Compound & Symmetry & experimental value & Theory & Result \\
\hline
Ba$_3$P$_3$O$_{10}$Cl & #29 & a = 14.277, b = 5.597, c = 14.159 Å (293 K, diffraction, on the paper's own axes) & HSE06+D3 & a-axis length 14.114 angstrom; length of lattice vector b 5.544 angstrom; c lattice constant 14.073 angstrom \\
barium magnesium tetrafluoride & #36 & a = 4.129, b = 14.513, c = 5.818 Å (295 K, powder X-ray diffraction, on the paper's own axes) & revPBE & a-axis length 4.187 angstrom; length of lattice vector b 15.260 angstrom; c lattice constant 5.992 angstrom \\
EuIrGe$_3$ & #107 & a = 4.43, c = 10.041 Å (tetragonal BaNiSn3-type, powder XRD) & DFT (LDA) & a-axis length 4.347 angstrom; c lattice constant 9.924 angstrom \\
Ba9SrTi10O30 & P4 & - & PBE+D3 & a-axis length 8.871 angstrom; c lattice constant 8.151 angstrom \\